Computed values

KO₄Se (P1̄, #2); HSE06+BSE; binding energy of the lowest Q = 0 exciton: 3.256 eV; energy of the first bright exciton: 4.124 eV
EuAuZn2Ge (I4mm); PET-OMat-S (machine-learned potential); K_0: 66 GPa
Cu₂HfRb₂Te₄ (C2/m, #12); r2SCAN; heat of formation: -0.85 eV atom⁻¹
Mg₂N₃Sb (C2/c, #15); r2SCAN; theoretical direct gap E_g,dir: 1.866 eV
Ag₂Al₃Cu₃Ni₂ (Cm, #8), at 3 GPa; r2SCAN; volume per atom: 13.5 Å³ per atom
Rb₃TaTe₄ (I4̄3m, #217), +1.2% biaxial strain in the (001) plane; r²SCAN+rVV10; theoretical E_gap: 1.65 eV
InNiSb (F4̄3m, #216); PBEsol; average DOS within approximately ±0.2 eV of the Fermi level: 0.368 states/eV per atom; mean magnitude of the group velocity on the Fermi surface: 7.439 10⁵ m/s; Voigt–Reuss–Hill shear modulus: 37.43 GPa; Hill-averaged Young's modulus: 99.45 GPa; c11: 158.3 GPa; c12: 65.80 GPa
AuCoCuNi₂ (P4mm, #99), +1.6% biaxial strain in the (001) plane, other dimensions held; HSE06 (remark: doubtful: the cell isn't fully relaxed); theoretical E_gap: 0.00 eV
InO₃V (P6₃/mmc, #194); HSE06; theoretical E_gap: 2.54 eV
AgAuLa₂Si₂ (P6̄m2, #187); vdW-DF-cx (remark: doubtful: it includes the strain energy of another functional's geometry); heat of formation: -0.70 eV atom⁻¹
KBaBi (F-43m); PBEsol; Voigt–Reuss–Hill shear modulus: 8.93 GPa; Hill-averaged Young's modulus: 23.14 GPa; c11: 33.38 GPa; c12: 11.64 GPa; c44: 7.82 GPa
ordered InP₀.₄As₀.₆ (I4̄m2, #119), +1.6% biaxial strain in the (110) plane, other dimensions held; SOGGA11; strain energy: 4.773 meV atom⁻¹; direction-averaged in-plane stress σ_ip (positive for tension): 1.818 GPa
Fe₅Pb (P4/mmm, #123); r²SCAN+SOC; net magnetization: 2.32 μB/atom
BrCl₅Rb₂Ti (I4mm, #107), +1.5% uniaxial strain along [110]; HSE06; theoretical E_gap: 3.14 eV
SnGa4S7 (Pc); HLE17; theoretical E_gap: 2.85 eV [expt.: band gap = 3.1 eV]
Nb₄Ti (C2/m, #12), +1.6% uniaxial strain along [100], other dimensions held; HSE06; theoretical E_gap: 0.00 eV
Ba₂O₆PbTa (P4/mmm, #123); HSE06; volume per atom: 15.4 Å³ per atom
Fe₂Pt (C2/m, #12); BEEF-vdW; volume per atom: 13.6 Å³ per atom
IrNi₈ (I4/mmm, #139); r2SCAN; net magnetization: 0.80 μB/atom
CoHfInTi (P4mm, #99); HSE06 (remark: doubtful: it includes the strain energy of another functional's geometry); heat of formation: -0.29 eV atom⁻¹
F₆GaInNi (P312, #149); PET-OMat-S (machine-learned potential); lowest optical phonon frequency at Γ (imaginary shown as negative): 56.64 cm^-1
HgInLaS₃ (Cmcm, #63); r2SCAN; cell length a: 4.278 angstrom; cell length b: 14.79 angstrom; cell parameter along the c axis: 10.76 angstrom; mass density: 5.369 g/cc; avg. NN distance r_NN: 2.591 angstrom; shortest bond length from In to its first coordination sphere: 2.768 angstrom
Hg₂MgS₃ (Cm, #8); r2SCAN; volume per atom: 24.8 Å³ per atom
ordered Ta₀.₂Nb₀.₈Ru (P2/m, #10), at 7.5 GPa; r2SCAN; volume per atom: 15.4 Å³ per atom